Calculated properties

Al4GaP5 [Imm2], at 0.5 GPa by DFT-PBEsol -> calculated smallest direct gap 1.474 eV
strontium oxide [P4/nmm] by DFT-HSE06 -> calculated band gap 4.94 eV [lab value: SrO (Fm-3m): band gap 6.0 eV]
rhombohedral germanium telluride, +1.5% uniaxial strain along [11-20] by DFT-PBEsol -> lowest optical phonon at the zone centre (negative if imaginary) 55.16 cm⁻¹
Ni3Au [Fm-3m] by DFT-PBEsol -> formation energy 0.15 eV/atom
WZ aluminum arsenide by MACE-MPA-0 (machine-learned potential) -> shear modulus (Hill average) 34.47 GPa, Young's modulus (Hill average) 91.17 GPa, elastic constant C11 132.6 GPa, elastic constant C12 66.16 GPa, elastic constant C13 53.11 GPa, elastic constant C33 161.3 GPa [lab value: AlAs (F-43m): shear modulus 42.4 GPa, Young's modulus 116 GPa]
VMo3C2 [Pc] by DFT (LDA) -> density of states within about 0.4 eV of the Fermi level 0.575 states/eV per atom
zinc silicon nitride [P-6m2] by r2SCAN+D3(BJ) -> density of states within about 0.2 eV of the Fermi level 0.255 states/eV per atom, mean Fermi velocity 5.115 10⁵ m/s
Cd5S2Se2Te [I-4m2] by optB88-vdW -> calculated smallest direct gap 0.413 eV
CdIn2Mg2O8Si [Cm] by DFT-PBE -> volume 12.4 Å³/atom
MoNb2W [Cmm2], -0.8% uniaxial strain along [100] by DFT-PBE -> volume 16.9 Å³/atom
Ba3O9TaTi2 [P4/mmm], -1.5% uniaxial strain along [110] by DFT-PBE -> volume 13.5 Å³/atom
Ni2PtSi4Ti [Pm], at 5 GPa by DFT (LDA) -> longest distance from Pt to its first shell of neighbours 2.971 Å, change in volume -3.025 %
In5Sb4As [Imm2] by LAK (remark: doubtful: it includes the strain energy of another functional's geometry) -> formation energy -0.35 eV/atom
Ag2Mn9Tm [P63/mmc] by DFT-PBE -> formation energy 0.21 eV/atom
Ge2SiSn [R3m] by LAK (remark: doubtful: it includes the strain energy of another functional's geometry) -> energy relative to the P3m1 order with 33% unlike pairs 1.109 meV/atom
AlGa5PSb5 [Cm] by SevenNet-0 (machine-learned potential) -> shear modulus (Hill average) 17.69 GPa, Young's modulus (Hill average) 46.91 GPa, Poisson's ratio (Hill average) 0.326, Vickers hardness (empirical estimate) 2.672 GPa, longitudinal speed of sound in a polycrystal 3.723 km/s, transverse speed of sound in a polycrystal 1.893 km/s
B2NSb [P-6m2] by rev-vdW-DF2 -> formation energy 1.55 eV/atom
Sn5Se2Te3 [R-3m] by PET-MAD-S 1.6 (machine-learned potential) -> formation energy -0.33 eV/atom
Ta2VC3 [I4/mmm], +0.75% biaxial strain in the (001) plane by DFT (LDA) -> density of states within about 0.2 eV of the Fermi level 0.412 states/eV per atom, energy relative to the unstrained cell 3.194 meV/atom, mean in-plane stress, positive in tension 6.229 GPa
CaCl2H2Na2 [P4/mmm] by PBE+D4 -> electron effective mass 0.61 m_e
MoSe4W [P-3m1], at 1.5 GPa by rev-vdW-DF2 -> calculated smallest direct gap 1.311 eV [lab value: MoSe4W (alloy, P63/mmc) at ambient pressure: smallest direct gap 1.6 eV (80 K, reflectance)]
O6Pb2SnZr [P4mm], +1% biaxial strain in the (110) plane by HSE06@PBE -> calculated smallest direct gap 3.749 eV
AlGa3In2N6 [P3m1] by SevenNet-l3i5 (machine-learned potential) -> shear modulus (Hill average) 71.47 GPa, Young's modulus (Hill average) 185.5 GPa, elastic constant C11 269.8 GPa, elastic constant C12 101.5 GPa, elastic constant C13 79.56 GPa, elastic constant C33 314.6 GPa
Ge2Pd4Si3 [Amm2] by DFT-r2SCAN -> volume 15.8 Å³/atom
CN3NbTa3 [Cm] by PET-OMAD-S (machine-learned potential) -> shear modulus (Hill average) 51.79 GPa, Young's modulus (Hill average) 145.1 GPa, Poisson's ratio (Hill average) 0.401, longitudinal speed of sound in a polycrystal 5.362 km/s, transverse speed of sound in a polycrystal 2.180 km/s, elastic Debye temperature 311.4 K
AgAuCd2Pb2 [F222] by AM05 -> bulk modulus 68 GPa
CdMgO8Zn6 [Cm], -0.5% biaxial strain in the (001) plane by DFT-PBEsol -> lattice constant a 10.48 Å, lattice constant b 6.521 Å, lattice constant c 7.741 Å, density 5.581 g/cm³, mean distance to the nearest neighbour 1.975 Å, shortest distance from Cd to its first shell of neighbours 2.140 Å
LiIrSc2 [Fm-3m] by DFT (LDA) -> lowest optical phonon at the zone centre (negative if imaginary) 150.8 cm⁻¹
Cu [Fm-3m] by DFT-r2SCAN -> density of states within about 0.2 eV of the Fermi level 0.283 states/eV per atom, mean Fermi velocity 11.51 10⁵ m/s, shear modulus (Hill average) 56.88 GPa, Young's modulus (Hill average) 152.7 GPa, elastic constant C11 199.5 GPa, elastic constant C12 142.3 GPa [lab value: shear modulus 47 GPa (298 K), Young's modulus 129.8 GPa (298 K, OFHC grade), C11 168.4 GPa (fcc), C12 123 GPa (fcc, single crystal, 298 K)]
ZnTiBi2 [P3m1], +2.4% biaxial strain in the (0001) plane, other dimensions held by DFT-PBE -> energy relative to the unstrained cell 6.308 meV/atom, mean in-plane stress, positive in tension 1.548 GPa
wurtzite copper(I) chloride by DFT (LDA) -> calculated smallest direct gap 0.407 eV [lab value: CuCl (γ, F-43m): band gap 3.39 eV]
Al4P3Sb [Cm], +2.4% shear strain between [010] and [001] by HSE06@PBE -> calculated band gap 1.27 eV